{"formula": "YP5", "sg": "P2_1/m, monoclinic", "case": "-0.8% uniaxial strain along [010]", "xc": "HSE", "calculated lowest direct bandgap [eV]": 1.362, "strain energy per atom [meV per atom]": 0.670, "uniaxial normal stress (compression negative) [GPa]": -1.328}
{"formula": "Ir6WZr", "sg": "P4/mmm, tetragonal", "xc": "PET-OMat-S (machine-learned potential)", "Voigt–Reuss–Hill shear modulus [GPa]": 191.7, "polycrystalline Young's modulus (Hill) [GPa]": 473.0, "C11 [GPa]": 555.9, "C12 [GPa]": 114.7, "C13 [GPa]": 206.3, "C33 [GPa]": 499.1}
{"formula": "CuAgBa2P2", "sg": "P-6m2, hexagonal", "xc": "PET-OMat-S (machine-learned potential)", "remark": "without LO-TO splitting", "highest phonon wavenumber at q = 0 (without LO–TO splitting) [1/cm]": 234}
{"formula": "K6Au2SeS3", "sg": "R3", "xc": "PET-OMAD-S (machine-learned potential)", "bulk modulus B0 [GPa]": 20}
{"formula": "YCu3Al2", "sg": "Cmmm", "xc": "r²SCAN", "E_form [eV atom⁻¹]": -0.5}
{"formula": "ordered In0.5Al0.5N", "sg": "P3m1, trigonal", "case": "-1% biaxial strain in the (11-20) plane", "xc": "r²SCAN", "εzz (z normal to the (11-20) plane) [%]": 0.798}
{"formula": "CoSi", "sg": "Pnma, orthorhombic", "case": "+1% uniaxial strain along [010]", "xc": "optB86b-vdW", "density of states within about 0.2 eV of the Fermi energy [states/eV per atom]": 0.596}
{"formula": "ordered NI0.25Br0.75Cl", "sg": "P-1, triclinic", "xc": "rVV10", "directionally averaged hole effective mass (harmonic mean) [m₀]": 1.537, "Voigt–Reuss–Hill shear modulus [GPa]": 4.47, "polycrystalline Young's modulus (Hill) [GPa]": 11.52, "frequency of the highest optical mode at Γ in the computed cell [1/cm]": 2301, "ΔH_mix relative to NBrCl (P-1) and NICl (P-1) [meV per atom]": 2.051, "ν_VRH": 0.287}
{"formula": "Al3P2Bi", "sg": "P-4m2, tetragonal", "xc": "r²SCAN", "remark": "without LO-TO splitting", "highest phonon wavenumber at q = 0 (without LO–TO splitting) [1/cm]": 437}
{"formula": "SrCa3Li2", "sg": "P4mm", "case": "on the lattice of SrCa3Zn2", "xc": "r²SCAN", "electron-phonon resistivity at 300 K [μΩ cm]": 15}
{"formula": "AlRhIrTi", "sg": "I-4m2, tetragonal", "xc": "PET-OMat-S (machine-learned potential)", "cell volume per atom [Å³ per atom]": 14}
{"formula": "NaSbS2", "sg": "R3m, rhombohedral", "xc": "HSE", "cell volume per atom [Å³ per atom]": 23, "experiment": "NaSbS2 (P-1): volume 23.95 Å³/atom (diffraction)"}